DFT results

Calculations on scheelite-type LuVO4 (-1% biaxial strain parallel to (110)) with PBEsol yield a V/N of 11.1 A^3/atom. In the lab, unstrained LuVO4 (I41/amd) shows a volume of 12.80 Å³/atom (298 K, diffraction).
Calculations on Fe4Pt5 (I4/mmm) with r2SCAN yield a V/N of 14.2 A^3/atom.
With PBEsol, we obtain for MgZnAl (Imma) a V/N of 17.3 A^3/atom.
With PET-OMat-S (machine-learned potential), we obtain for Pt8Pd (I4/mmm) a V/N of 15.6 A^3/atom.
Calculations on Sr3CuAg2As3 (R32) (-2% biaxial strain parallel to (10-10)) with PET-OMAD-S (machine-learned potential) yield a V/N of 23.0 A^3/atom.
With PBEsol, we obtain for TaTi3Mo4 (Pmmm) a V/N of 15.6 A^3/atom.
Calculations on NaAcSbH (P-6m2) (under uniaxial strain of +2% in the [0001] direction) with rVV10 yield a V/N of 24.5 A^3/atom.
Calculations on Zr3NiO (Cmcm) (+2% biaxial strain in the (001) plane) with MACE-MPA-0 (machine-learned potential) yield a V/N of 16.9 A^3/atom.
With PBEsol, we obtain for ordered PbGe3.5Si1.5 (P3m1) a V/N of 24.6 A^3/atom.
With PBEsol, we obtain for BaSr4N2S2 (C2/m) a V/N of 25.3 A^3/atom.
Calculations on RbIBr2 (P63/mmc) with r2SCAN yield a V/N of 54.7 A^3/atom.
Calculations on Rb2ScO6Cl (Fm-3m) with r2SCAN yield a V/N of 11.9 A^3/atom.